Computed values

Compound & Space group & System & Functional & Remark & Result & expt. \\
\hline
Cd2Zn2Te3Se & R3m & - & LDA & - & energy of formation -0.3 eV per atom & - \\
Ir2Se3 & Pbcn & (010) slab, t_film = 12.6 Å & LDA & - & work function 5.3 eV & - \\
Ge2P2Te & P-3m1 & sheet, 1 layer & PBE+D3(BJ) & - & work function 4.9 eV & - \\
GeSi3C3Sn & P3m1 & (11-20) slab, t_film = 8.4 Å & optB88-vdW & doubtful: it includes the strain energy of another functional's geometry & surface energy 0.9 J/m² & - \\
VNbSe4 & P2/m & nanosheet, 1 layer thick & vdW-DF-cx & doubtful: the k-mesh, or the interpolation on it, may be too coarse & density of states within about 0.2 eV of the Fermi level 0.493 states/eV per atom; spin polarisation near the Fermi level 1.26 % & - \\
NaLi5CdBr8 & Immm & - & PBEsol & - & mean distance from Li to its 6 nearest neighbours 2.751 Å & - \\
MgTa2O6 & Pmn21 & (010) slab, t_film = 11.0 Å & HSE06@PBE & - & electron affinity 3.0 eV & - \\
baddeleyite-type TaNO & - & (010) slab, t_film = 10.1 Å & r2SCAN & - & computed band gap 0.9 eV & bulk TaNO (P21/c): band gap = 2.5 eV (approximate value) \\
gamma-TiAl & P4/mmm & (110) surface, 12.0 Å film & LDA (VWN) & doubtful: it includes the strain energy of another functional's geometry & surface energy 1.9 J/m² & - \\
Au2TlGa3 & Fmm2 & - & PET-OMAD-S (machine-learned potential) & - & shear modulus (Hill average) 15.81 GPa; Young's modulus (Hill average) 44.14 GPa; highest zone-centre vibration of the computed cell 181.1 cm⁻¹; Poisson's ratio (Hill average) 0.396; longitudinal speed of sound in a polycrystal 2.814 km/s; transverse speed of sound in a polycrystal 1.166 km/s & - \\
GaAl4Sb5 & Imm2 & (010) slab, t_film = 10.9 Å & r2SCAN & - & electron affinity 4.2 eV & - \\
HfNbVTiO8 & Pmmm & - & r2SCAN & doubtful: it includes the strain energy of another functional's geometry & energy of formation -3.1 eV per atom & - \\
SnGeBi4Te8 & P-1 & - & LDA & - & mean electron mass 0.11 electron masses & - \\
LuNi4Sn & F-43m & neutral Sn vacancy, 24-atom cell & PBE & - & density of states within about 0.4 eV of the Fermi level 0.936 states/eV per atom & - \\
RhCu3 & Cmmm & - & PBEsol & - & lattice constant a 5.208 Å; lattice constant b 7.139 Å; lattice constant c 2.591 Å; density 10.12 g/cm³; mean distance to the nearest neighbour 2.561 Å; mean distance from Cu to its 12 nearest neighbours 2.573 Å & - \\
AlTaO4 & C2/m & (100) slab, t_film = 11.6 Å & r2SCAN & - & surface energy 1.7 J/m² & - \\
MnP-type PdSi & - & (001) slab, t_film = 6.1 Å & LDA & doubtful: it includes the strain energy of another functional's geometry & surface energy 1.9 J/m² & - \\
CoAl2O4 & Fd-3m & Cu atom occupying a Co lattice site (Cu_Co), 1 out of 8 & PBEsol & doubtful: the moment doesn't fit the electron count, so bands are partly filled on this k-mesh & net spin moment of the cell 2.646 μB; largest spin moment on one atom 2.354 μB & - \\
NbMo5 & Cmmm & - & PBE & - & computed band gap 0.0 eV & - \\
Sn3SSe2 & P-3m1 & (10-10) slab, t_film = 7.2 Å & HSE06 & - & electron affinity 4.1 eV & - \\
VCo3 & I4/mmm & (100) slab, t_film = 5.2 Å & rev-vdW-DF2 & doubtful & density of states within about 0.2 eV of the Fermi level 1.586 states/eV per atom; spin polarisation near the Fermi level -38.48 %; largest spin moment on one atom 1.476 μB & - \\
W2S3Se & Pmn21 & nanosheet, number of layers: 3 & PBE+D3(BJ) & - & cleavage energy 0.6 J/m² & - \\
CdI2 & R3m & - & r2SCAN+rVV10 & doubtful: the result may have an error that comes from the set-up or the analysis & mean electron mass 0.58 electron masses & - \\
HfTi3N4 & C2/m & (010) slab, t_film = 4.6 Å & PBEsol & - & surface energy 3.1 J/m² & - \\
In2SeS & P-3m1 & nanosheet, number of layers: 2 & GLLB-SC & - & computed smallest direct gap 2.271 eV & - \\
PbSiO4 & Pmn21 & (100) surface, 4.5 Å film & PBE & doubtful: it includes the strain energy of another functional's geometry & surface energy 0.8 J/m² & - \\
CsRbLu2Se4 & C2/m & (010) slab, t_film = 6.3 Å & PBE & - & computed smallest direct gap 1.461 eV & - \\
Si2P2S & Cmc21 & - & PBEsol & - & lattice constant a 10.59 Å; lattice constant b 6.263 Å; lattice constant c 5.902 Å; density 2.549 g/cm³; mean distance to the nearest neighbour 2.198 Å; shortest distance between two atoms 2.164 Å & - \\
WMo3N2 & Imm2 & - & r2SCAN+rVV10 & - & computed band gap 0.0 eV & - \\
Ge3C & P3m1 & - & PBE & - & density of states within about 0.2 eV of the Fermi level 0.138 states/eV per atom & - \\
SnGe3Si2N8 & Pm & Al atom occupying a Ge lattice site (Al_Ge) (site 1 of 3), 1 out of 6 & PBE & - & substitution energy -1.3 eV & - \\
Bi2Al4O9 & Pbam & - & PBE & - & lattice constant a 7.799 Å; lattice constant b 8.242 Å; lattice constant c 5.766 Å & a = 7.722, b = 8.112, c = 5.703 Å (diffraction, on the paper's own axes) \\